How well do first-principles methods describe Sr3V2O8 (R-3m)?

Lattice constant c. Experiment gives 20.113 Å (powder, 295 K, X-ray diffraction) and 20.115 Å (trigonal R-3m, 300 K, powder XRD). Calculations give 20.05 Å with GGA-PBEsol, 20.12 Å with r²SCAN, 20.06 Å with HSE and 20.25 Å with PBE+U.

Lattice constant a. In the lab it is 5.622 Å (trigonal R-3m, 300 K, powder XRD), 5.62 Å (powder, 295 K, X-ray diffraction), 5.621 Å (powder X-ray diffraction) and 5.619 Å (powder, 295 K, combined X-ray and neutron Rietveld refinement). Calculations give 5.643 Å with HSE, 5.723 Å with PBE+U, 5.609 Å with r²SCAN and 5.582 Å with GGA-PBEsol.

Band gap. Experiment gives 3.85 eV (optical gap, rhombohedral, fundamental absorption boundary, optical absorption), 3.45 eV (powder, 295 K, UV-visible diffuse reflectance) and 3.75 eV (powder, UV-vis diffuse reflectance). Calculations give 10.82 eV with LC-ωPBE, 3.58 eV with N12, 6.15 eV with G0W0 with spin-orbit coupling, 3.65 eV with GGA-PBEsol, 3.61 eV with GGA-PBE, 3.65 eV with DFT-LDA, 3.97 eV with PBEsol+U, 4.48 eV with mBJ, 3.75 eV with vdW-DF3-opt2, 4.10 eV with r²SCAN, 6.19 eV with GW (G0W0@PBE), 6.13 eV with PBE0, 3.89 eV with MS-B86bl and 4.12 eV with r2SCAN+D3.